Formula & Symmetry & Case & Functional & Mean atomic volume [Å³ per atom] & experimental value \\
\hline
trigonal CaCo₂O₆ & P3̄1m & - & r2SCAN meta-GGA & 11.2 & - \\
orthorhombic Co₃(BO₃)₂ & Pnnm & - & r2SCAN+U & 9.5 & volume 9.49 Å³/atom (diffraction) \\
orthorhombic Fe₂Ni₂ZnB₄ & Immm & - & r2SCAN meta-GGA & 8.6 & - \\
vacancy-ordered double perovskite Rb₂PdBr₆ & - & - & r2SCAN+rVV10 & 30.4 & volume 27.94 Å³/atom (diffraction) \\
orthorhombic IrBe₂ & Cmcm & - & r2SCAN meta-GGA & 10.1 & - \\
trigonal Ta₂NS₂ & P3̄m1 & - & r2SCAN+rVV10 & 16.0 & - \\
triclinic MnSbO₄ & P1̄ & - & DFT (PBE) & 11.3 & - \\
FePd2Te2 & Ibam & - & r2SCAN meta-GGA & 22.0 & - \\
Cs2GdAlO4 & I-4 & - & r2SCAN meta-GGA & 20.5 & - \\
trigonal Ba₃Ir₂H₁₂ & P3̄m1 & - & r2SCAN meta-GGA & 13.6 & - \\
cubic CdNi₃S₄ & Pm3̄n & - & r2SCAN meta-GGA & 16.0 & - \\
rhombohedral AcCoO₃ & R3̄c & spin polarization neglected & r2SCAN+U & 11.6 & - \\